DFT results

According to vdW-DF-cx, a neutral Pb vacancy (next to 3 Br and 3 I) in Pb2BrI3 (P3m1) (24-atom cell) (remark: doubtful: the moment doesn't fit the electron count, so bands are partly filled on this k-mesh) has a calculated max. energy gap near EF of 2.277 eV and a calculated gap between the highest occupied and lowest unoccupied levels of 0.000 eV.
At the PET-OMat-S (machine-learned potential) level, Ga4PAsSb2 (Cm) shows a V/N of 25.9 Å^3/atom.
According to r²SCAN+D3(BJ), LiZrTa (P63/mmc) has an electronic DOS in a window of about ±0.2 eV centered on the Fermi energy of 1.380 states/eV per atom.
According to PET-OMat-S (machine-learned potential), a neutral Si vacancy (next to 4 Si and 4 Ti) in ZrTi3Si8 (Amm2) (36-atom cell, from the pure elements) has an E_f of 1.35 eV.
According to GGA-PBEsol, a neutral native cadmium interstitial (Cdᵢ) in InCdSc₆ (P6̄m2) (24-atom cell, μi = μi(pure element)) has an E_f of 1.91 eV.
At the GGA-PBE level, the (112̄0) surface of ordered HgSe₀.₅Te₀.₅ (P3m1) (9.1 Å thin film) shows an avg. NN distance rNN of 2.699 angstrom, a geometric slab thickness excluding atomic radii of 7.584 angstrom and a shortest interatomic distance of 2.638 angstrom.
According to GGA-PBE, the (001) surface of rock-salt aluminum arsenide (Fm3̄m) (8.0 Å thin film) has an electronic DOS in a window of about ±0.2 eV centered on the Fermi energy of 0.543 states/eV per atom.
According to PBE+D3(BJ), BiSbTe₃ (P2₁/m) has an average layer spacing d_avg of 9.995 angstrom.
At the GGA-PBE level, Ni₄Hf₄Si₃Ge (P4̄3m) shows a calculated band gap of 0.65 eV.
According to GGA-PBE, the (11-20) surface of Al2AsSb (R3m) (10.6 Å film) has an ionization potential of 4.98 eV.
According to GGA-PBE, the (101̄0) surface of MoW₂N₃ (P6̄2m) (4.3 Å thin film) has an avg. NN distance rNN of 2.098 angstrom, a geometric slab thickness excluding atomic radii of 2.728 angstrom and a shortest interatomic distance of 2.063 angstrom.
According to GGA-PBEsol, the (112̄0) surface of NbTaHfC₃ (P3m1) (4.8 Å thin film) has an electronic DOS in a window of about ±0.2 eV centered on the Fermi energy of 0.601 states/eV per atom.
At the PET-OMat-S (machine-learned potential) level, nickel(II) selenide (P4/nmm) (remark: doubtful: it includes the strain energy of another functional's geometry) shows a formation energy of -0.22 eV per atom. As measured, NiSe (phase not stated) has a formation enthalpy of -74.893 kJ/mol, or -0.38811 eV/atom.
According to r²SCAN, the (100) surface of Mn2AlAs (P21) (4.7 Å film) has a net magnetization of 1.65 μB/atom.
According to SevenNet-l3i5 (machine-learned potential), MgZn2Si2GeP6 (Cm) has a VRH shear modulus G of 21.28 GPa, an E_VRH of 56.96 GPa, an ω_max(Γ) of the simulation cell of 444.7 cm-1, an energy of mixing ΔE_mix (reference states: Mg₃Si₂GeP₆ and Zn₃Si₂GeP₆, both in space group P31m) of -1.310 meV per atom, a Voigt-Reuss-Hill Poisson ratio ν_VRH of 0.339 and an aggregate compressional wave velocity VP of 5.283 km s⁻¹.
At the GGA-PBEsol level, the neutral selenium vacancy (V_Se) in a sheet of WSSe (36-atom host supercell) (remark: doubtful) shows an electron affinity of 4.53 eV.
According to optB88-vdW, the (110) surface of 3C-SiC (F-43m) (6.2 Å film, hydrogen-capped) (remark: doubtful) has a calculated minimum vertical band gap of 1.313 eV. Experimentally, bulk SiC (cubic, F-43m) has a smallest direct gap of 6.0 eV (300 K).
According to vdW-DF-cx, the (112̄0) surface of SnMgAs₂ (R3m) (6.5 Å thin film) (remark: doubtful: it includes the strain energy of another functional's geometry) has a surface energy σ of 0.67 J m-2.
According to MACE-MPA-0 (machine-learned potential), the (112̄0) surface of Al₂AgNi (R3̄m) (8.4 Å thin film) has a surface energy σ of 1.08 J m-2.
At the GGA-PBE level, the (112̄0) surface of hcp rhenium (P6₃/mmc) (8.3 Å thin film) shows an electronic DOS in a window of about ±0.2 eV centered on the Fermi energy of 0.790 states/eV per atom.
At the GGA-PBE level, VNb₃C₂N₂ (P6̄m2) shows a lattice constant a of 3.638 angstrom and a lattice parameter c of 8.611 angstrom.
According to GGA-PBEsol, AlInSc₃N₅ (R3m) (remark: doubtful) has a direction-averaged optical dielectric constant of 9.850 and a n_avg (long-wavelength limit, mean over directions) of 3.138.
According to GGA-PBE, the (010) surface of Al₃PAsSb (Cm) (8.2 Å thin film) has an electron affinity of 4.11 eV.
At the PBE+D3(BJ) level, InSb₃Te₆ (Cm) shows a lattice constant a of 19.96 angstrom, a b of 4.281 angstrom, a lattice parameter c of 7.348 angstrom, a calculated density of 6.649 g/cm^3, an avg. NN distance rNN of 2.999 angstrom and a conventional unit cell angle β of 97.67 deg.
At the PBE+D3(BJ) level, In3GaSe4 (P3m1) shows a lattice constant a of 3.960 angstrom and a lattice parameter c of 16.55 angstrom.
At the GGA-PBEsol level, a two-dimensional structure of lead(II) bromide (P6₃mc) (2-layer) shows a calculated minimum vertical band gap of 2.669 eV. In experiments on bulk PbBr2 (Pnma), the optical gap is 3.97 eV (8 K, polarized reflectance).
According to GGA-PBE, the (110) surface of NaCl-type hafnium monocarbide (8.2 Å thin film) has a workfunction of 3.74 eV. When HfC (Fm-3m) is measured, the work function is 3.47 eV (298 K).
According to GGA-PBEsol, the (112̄0) surface of hexagonal hafnium diboride (6.3 Å thin film) has a surface energy σ of 3.96 J m-2.
According to HSEsol, a two-dimensional structure of Bi₂Sb₂Se₃Te₃ (Pm) (layer count 1) has a calculated minimum vertical band gap of 1.558 eV.
According to PET-OMat-S (machine-learned potential), a neutral selenium antisite on the sulfur site (Se_S) (site 3 of 3) in Pb₃S₂Se (P1̄) (36-atom cell, μi = μi(pure element)) has an E_f of -0.02 eV.
According to AM05, the neutral aluminum vacancy (V_Al) (site 2 of 5) in Al₅Co₄Ti₃ (Pm) (24-atom host supercell) has an electronic DOS in a window of about ±0.4 eV centered on the Fermi energy of 0.739 states/eV per atom.
According to r²SCAN, MnLa₂Sb₄ (P4̄m2) has an electronic DOS in a window of about ±0.4 eV centered on the Fermi energy of 0.350 states/eV per atom and a largest atomic spin magnetic moment of 3.962 μ_B.